Calculated properties

Compound  Space group  System  Functional  Result  experimental value
Ti₆ON  P3̄1c  -  isotropic Eliashberg theory in r²SCAN  superconducting transition temperature from isotropic Eliashberg theory 0.0 K  -
ordered Zr₀.₁₂₅Ti₀.₈₇₅N  Fm3̄m  -  isotropic Eliashberg theory in r²SCAN  superconducting transition temperature from isotropic Eliashberg theory 13.3 K  -
Sr₂AlSi₃  Imm2  -  isotropic Eliashberg theory in r²SCAN  superconducting transition temperature from isotropic Eliashberg theory 1.3 K  -
Sc₄TiN₅  R3̄m  spin-orbit: if heavy  isotropic Eliashberg theory in r²SCAN  superconducting transition temperature from isotropic Eliashberg theory 0.3 K  -
DySe  Fm3̄m  -  isotropic Eliashberg theory in PBEsol  superconducting transition temperature from isotropic Eliashberg theory 3.1 K  -
Ti3TaN  Pm  spin-orbit: if heavy  Eliashberg theory (on r²SCAN's linear response, with PBEsol's spin-orbit correction)  superconducting transition temperature from isotropic Eliashberg theory 0.4 K; T_c (anisotropic Eliashberg, r2SCAN, any SOC correction included) 0.5 K; electron-phonon coupling strength 0.41; α²F-weighted log-average phonon energy from r2SCAN, including any correction for SOC 19.8 meV; electronic heat capacity coefficient calculated with r2SCAN, after any correction for spin-orbit interaction 9.72 mJ/(mol K²); λ_L (clean limit) 73 nm  -
ordered Zr₀.₂₅Ti₀.₇₅As  P3m1  -  isotropic Eliashberg theory in PBEsol  superconducting transition temperature from isotropic Eliashberg theory 0.0 K  -
Nb₃Mo  Fm3̄m  -  isotropic Eliashberg theory in PBEsol  superconducting transition temperature from isotropic Eliashberg theory 4.2 K  Nb0.75Mo0.25 (alloy, bcc, Im-3m): superconducting temperature = 3.4 K
Rb₆KO  C2/c  -  isotropic Eliashberg theory in r²SCAN  superconducting transition temperature from isotropic Eliashberg theory 0.0 K  -
Zr₃Ru  P4/mmm  -  isotropic Eliashberg theory in PBEsol  superconducting transition temperature from isotropic Eliashberg theory 1.7 K  -
Sc₃AsSe₂  P3̄m1  -  isotropic Eliashberg theory in r²SCAN  superconducting transition temperature from isotropic Eliashberg theory 1.1 K  -
ScPdGe  P-62m  -  isotropic Eliashberg theory in PBEsol  superconducting transition temperature from isotropic Eliashberg theory 1.6 K  superconducting temperature = 0.9 K (by resistivity and heat capacity, on a polycrystal)
SrCaZn3  Cmcm  -  isotropic Eliashberg theory in r²SCAN  superconducting transition temperature from isotropic Eliashberg theory 0.8 K  -
Sc₆Bi₅Te  P6̄2m  -  isotropic Eliashberg theory in r²SCAN  superconducting transition temperature from isotropic Eliashberg theory 0.0 K  -
Sc₅Si₂Te  Cmcm  spin-orbit: if heavy  Eliashberg theory (on r²SCAN's linear response, with PBEsol's spin-orbit correction)  superconducting transition temperature from isotropic Eliashberg theory 0.0 K; T_c (anisotropic Eliashberg, r2SCAN, any SOC correction included) 0.1 K; electron-phonon coupling strength 0.35; α²F-weighted log-average phonon energy from r2SCAN, including any correction for SOC 19.2 meV; electronic heat capacity coefficient calculated with r2SCAN, after any correction for spin-orbit interaction 18.92 mJ/(mol K²); electron–phonon coupling constant times mean square phonon energy (r2SCAN, including any spin–orbit correction) 177 meV²  -
InZr3N2  P63/mmc  -  isotropic Eliashberg theory in PBEsol  superconducting transition temperature from isotropic Eliashberg theory 6.2 K  -